{"compound": "ordered Si₀.₃₇₅Ge₀.₆₂₅", "space_group": "P-43m, #215", "system": "(001) in-plane biaxial strain of -1%", "method": "GFN1-xTB (tight binding)", "atomic volume [Å^3/atom]": 23.2}
{"compound": "LiCrNbO4", "space_group": "P4322", "method": "PET-OMat-S (machine-learned potential)", "atomic volume [Å^3/atom]": 12.0}
{"compound": "Ga₄Al₂P₃As₃", "space_group": "P-4m2, #115", "method": "SevenNet-0 (machine-learned potential)", "atomic volume [Å^3/atom]": 22.2}
{"compound": "L11 PtCu", "space_group": "R-3m", "system": "-1% biaxial strain in the (0001) plane", "method": "r2SCAN", "atomic volume [Å^3/atom]": 13.5}
{"compound": "Lu2O3", "space_group": "Ia-3", "measured": "volume = 14.04 Å³/atom (diffraction)", "method": "PBE", "atomic volume [Å^3/atom]": 14.3}
{"compound": "EuPd₂Bi₂", "space_group": "P4/nmm, #129", "method": "PBE+U", "atomic volume [Å^3/atom]": 26.0}
{"compound": "Si₃CO₈", "space_group": "C2, #5", "system": "(001) in-plane biaxial strain of -0.75%", "method": "PBEsol", "atomic volume [Å^3/atom]": 11.5}
{"compound": "Sc3Ru2CoGe3", "space_group": "Amm2", "method": "PBE", "atomic volume [Å^3/atom]": 16.1}
{"compound": "ordered Si₀.₁₂₅Ge₀.₈₇₅", "space_group": "P-43m, #215", "method": "PBEsol", "atomic volume [Å^3/atom]": 22.7}
{"compound": "ordered PbSe₀.₅Te₀.₅", "space_group": "Pmc2₁, #26", "system": "(100) in-plane biaxial strain of +3%", "method": "GFN1-xTB (tight binding)", "atomic volume [Å^3/atom]": 30.1}
{"compound": "BaPbO₃", "space_group": "Imma, #74", "measured": "volume = 15.44 Å³/atom (diffraction)", "method": "PBEsol", "atomic volume [Å^3/atom]": 16.1}
{"compound": "NbNi₉Al₂", "space_group": "P4/mmm, #123", "system": "uniaxial strain ∥ [100]: +0.75%", "method": "optB88-vdW", "atomic volume [Å^3/atom]": 11.7}